Simulation summary

K<sub>2</sub>Ba<sub>2</sub>Bi<sub>2</sub>WTeO<sub>12</sub> (space group P2/m, monoclinic) by HSE06 hybrid DFT → computed minimum direct band gap 2.07 eV
orthorhombic SiS<sub>2</sub> by r2SCAN+rVV10 → bulk modulus B 17 GPa
BaOsIrB<sub>2</sub> (space group Fdd2, orthorhombic) by r2SCAN meta-GGA → ρ 11.15 g/cm³, E<sub>compound</sub> − E<sub>competing</sub> phases 43 meV per atom, cohesive energy of the solid 6.33 eV atom⁻¹, electronic DOS g(E<sub>F</sub>) 0.35 per eV per atom
TlCuO (space group C2/c, monoclinic) by r2SCANh → computed E<sub>g</sub> 1.4 eV
Ga<sub>2</sub>V<sub>3</sub>O<sub>8</sub> (space group C2/c, monoclinic) by Boltzmann equation in the hybrid HSE06 (remark: without scattering by spins) → max-to-min anisotropy ratio of the phonon thermal conductivity at 300 K from HSE06 BTE calculations 1.60, κ<sub>L</sub> along the lowest-κ direction at 300 K (HSE06, BTE) 14.57 W/(m·K), orientation-averaged phonon thermal conductivity at 300 K calculated with the HSE06 hybrid functional 19.8 W/(m·K)
α-cristobalite SiO<sub>2</sub> (space group P4<sub>1</sub>2<sub>1</sub>2, tetragonal) by r2SCAN meta-GGA → V/N 14 Å3/atom; vs lab value: volume = 14.27 Å³/atom (296 K, diffraction)
ScInO<sub>3</sub> (space group R-3, rhombohedral) by r2SCAN meta-GGA → formation energy per atom -2.8 eV atom⁻¹
AgGaGe<sub>2</sub>P<sub>4</sub> (100) surface (space group I-42m, tetragonal) by r2SCAN meta-GGA → surface energy 0.8 J m-2
Ti<sub>2</sub>Ta<sub>2</sub>O<sub>9</sub> (101) surface (space group I4<sub>1</sub>/amd, tetragonal) by r2SCAN meta-GGA → surface energy 1.0 J m-2
wurtzite AlAs by r2SCANh → computed E<sub>g</sub> 2.6 eV; vs lab value: AlAs (F-43m): band gap = 2.16 eV (298 K)
(BF3)(PF3) (space group P213) by r2SCAN+rVV10 → formation energy per atom -2.7 eV atom⁻¹
MgTi<sub>4</sub>N<sub>5</sub> (space group I4/m, tetragonal) by r2SCAN meta-GGA → formation energy per atom -1.8 eV atom⁻¹
Pb<sub>7</sub>Sb<sub>2</sub>F<sub>20</sub> (space group C2/m, monoclinic) by r2SCAN meta-GGA → optical permittivity ε<sub>opt</sub> 3.18
Al2SiO5 (space group Cmc21) by r2SCAN meta-GGA → V/N 13 Å3/atom; vs lab value: Al2SiO5 (P-1): volume = 9.14 Å³/atom (diffraction)
Na<sub>3</sub>TlF<sub>6</sub> (space group R3, rhombohedral), gap: G0W0 by G₀W₀@r2SCAN → computed smallest direct gap from G₀W₀, neglecting the electron–hole interaction 7.53 eV
NbBe<sub>2</sub>C<sub>2</sub> (01-12) surface (space group P-3m1, trigonal) by r2SCAN meta-GGA → E<sub>vac</sub> − E<sub>F</sub> 4.0 eV
MgZrOsSn (space group F-43m), (100) surface by r2SCAN meta-GGA (remark: may be polar) → surface energy 1.7 J m-2
Ag3PTe4 (space group Pmn21) by HSE06 hybrid DFT → computed minimum direct band gap 0.64 eV, computed SOC-corrected band gap 0.49 eV
RbBaTiNbO6 (space group P4mm) by r2SCAN+rVV10 → computed E<sub>P</sub> at the smallest direct gap 0.04 eV
NaInPb<sub>2</sub> (311) surface (space group P4/mmm, tetragonal) by r2SCAN meta-GGA → E<sub>vac</sub> − E<sub>F</sub> 3.4 eV
ZrTiRu<sub>2</sub>Rh<sub>2</sub>Al<sub>2</sub> (space group P4mm, tetragonal) by r2SCAN meta-GGA → phonon mean free path at 50% cumulative lattice thermal conductivity at 300 K (BTE, r2SCAN) 52.4 nm, four-phonon scattering rate of heat-carrying phonons normalized to their total rate at 300 K (Boltzmann equation, r2SCAN functional) 3.0 %
Ca4Mn3O3(BO3)3(CO3) (space group P63) by r2SCAN+U → Λ<sub>50</sub> (r2SCAN+U phonon BTE, 300 K) 28.1 nm, four-phonon scattering fraction for heat-carrying modes at 300 K from the Boltzmann transport equation with r2SCAN+U 11.7 %
half-Heusler TaCoSn (space group F-43m), temperature: 300, bands: hse06, carriers: holes, doping: 19 by perturbation theory (r2SCAN) → electronic relative permittivity ε<sub>el</sub> provided to AMSET 19.4
DyTm<sub>3</sub>Hg<sub>4</sub> (space group Im-3m, cubic) by r2SCAN meta-GGA (remark: 4f moments left out) → magnetic moment 0.0 μ_B/atom